C30H16N9 (P-1): calculated and measured properties

Volume: calculated: r²SCAN+D3(BJ) 11.14 Å³/atom; HSE06+D3(BJ) 11.39 Å³/atom; BEEF-vdW 12.52 Å³/atom; rVV10 11.13 Å³/atom | measured: 11.43 Å³/atom (100 K, diffraction)